1. orthorhombic FeCuGe (iron copper germanide) in Cmcm, #63: hybrid DFT (HSE06) E_f 0.04 eV/atom
2. tetragonal Ba2SnTiO6 (barium tin titanium oxide) in P4/mmm, #123, started as Pmm2: SCAN E_f -3.00 eV/atom
3. rhombohedral InGaMgO4 (indium gallium magnesium oxide) in R3m, #160: DFT (r2SCAN) E_f -2.25 eV/atom
4. Cs2O in Pnma: SCAN E_f -1.11 eV/atom [observed: Cs2O (anti-CdCl2 type, R-3m): formation enthalpy -346 kJ/mol]
5. Ru2PtAl4 in R-3m: DFT (PBEsol) E_f -0.63 eV/atom
6. PtNi2 in P-3m1: BEEF-vdW E_f 0.00 eV/atom
7. tetragonal phosphorus(V) bromide (PBr5) in P4/nmm, #129: HSE06+D3(BJ) (remark: doubtful: it includes the strain energy of another functional's geometry) E_f -0.42 eV/atom [observed: PBr5 (Pbcm): formation enthalpy -269.9 kJ/mol (298.15 K)]
8. orthorhombic aurous iodide (AuI) in Cmcm, #63: rev-vdW-DF2 (remark: doubtful: it relaxed to a cell whose proportions differ from the given one's by over 8%) E_f -0.18 eV/atom [observed: AuI (P42/ncm): formation enthalpy 0.0043 eV/atom (298 K)]
9. monoclinic Pd-In-Sn compound Pd8InSn2 in C2/m, #12: rev-vdW-DF2 (remark: doubtful: it includes the strain energy of another functional's geometry) E_f -0.45 eV/atom
10. tetragonal Fe-Co-Rh compound Fe6CoRh in P-4m2, #115: MACE-MPA-0 (machine-learned potential) E_f 0.04 eV/atom
11. tetragonal La-Zn-Ga compound La2Zn5Ga3 in P-4m2, #115: DFT (LDA) (remark: doubtful: it includes the strain energy of another functional's geometry) E_f -0.45 eV/atom
12. Bi2Te3 in R-3m: PET-OMAD-S (machine-learned potential) E_f -0.02 eV/atom [observed: formation enthalpy -77.4 kJ/mol, or -0.16 eV/atom (298 K)]
13. monoclinic Cu2HgPbSe2Te2 in C2, #5: DFT (r2SCAN) E_f -0.21 eV/atom
14. monoclinic Mn-Cu-Ag-Ga compound Mn4CuAgGa2 in Pm, #6: DFT (r2SCAN) (remark: doubtful: the run may have ended in a false, metastable or unconverged electronic or spin state) E_f 0.28 eV/atom
15. tetragonal K2CdTiO4 (potassium cadmium titanium oxide) in I-4, #82: r2SCAN+D3(BJ) E_f -2.29 eV/atom
16. Rb2NbI6 in Fm-3m: AM05 E_f -1.18 eV/atom
17. monoclinic Ag-Rh-Ni-Al compound Ag3Rh3Ni6Al4 in Cm, #8: DFT (r2SCAN) E_f -0.24 eV/atom
18. trigonal BaCrV2O8 (barium chromium vanadium oxide) in P-3m1, #164: BLYP (remark: doubtful: it includes the strain energy of another functional's geometry) E_f -2.57 eV/atom
19. SiSb4S7 in P-3m1: optB88-vdW E_f -0.39 eV/atom
20. Ta5W2 in I4/mmm: PET-OMAD-S (machine-learned potential) E_f -0.03 eV/atom
21. Cr3Ge in Pm-3n: mBEEF E_f 0.08 eV/atom
22. Pt4CoAl5 in P4/mmm: r2SCAN+rVV10 E_f -0.89 eV/atom
23. cubic Nb-Pd-Pt compound Nb6PdPt in Pm-3, #200: revTPSS E_f -0.26 eV/atom
24. rhombohedral Y-Ni-Al-Sn compound YNiAl4Sn2 in R-3m, #166: DFT (PBEsol) E_f -0.36 eV/atom
25. monoclinic In3Se2S2 in C2/m, #12: DFT (r2SCAN) E_f -0.65 eV/atom
26. tetragonal Co5PbGe (cobalt lead germanide) in P4/mmm, #123: DFT (r2SCAN) (remark: doubtful: the cell isn't fully relaxed) E_f 0.41 eV/atom
27. Heusler Co2MnGa: RPA@PBEsol (remark: doubtful: it includes the strain energy of another functional's geometry) E_f -0.22 eV/atom [observed: formation enthalpy -120 kJ/mol, or -0.312 eV/atom (powder, 298 K, high-temperature direct synthesis calorimetry)]
28. PtAl4Ga in P4/mmm: hybrid DFT (HSE06) E_f -0.56 eV/atom
29. hexagonal ScBiIn2O6 (scandium bismuth indium oxide) in P-6m2, #187: LAK (remark: doubtful: it includes the strain energy of another functional's geometry) E_f -2.19 eV/atom
30. monoclinic ordered Mg0.8Hg0.2O in C2/m, #12: SevenNet-0 (machine-learned potential) E_f -2.16 eV/atom
31. monoclinic Ge2RhSe2Te2 in C2/m, #12: rev-vdW-DF2 E_f -0.24 eV/atom
32. tetragonal Ti2SiAsTe2 in P-4m2, #115: HSE06+D3(BJ) E_f -0.80 eV/atom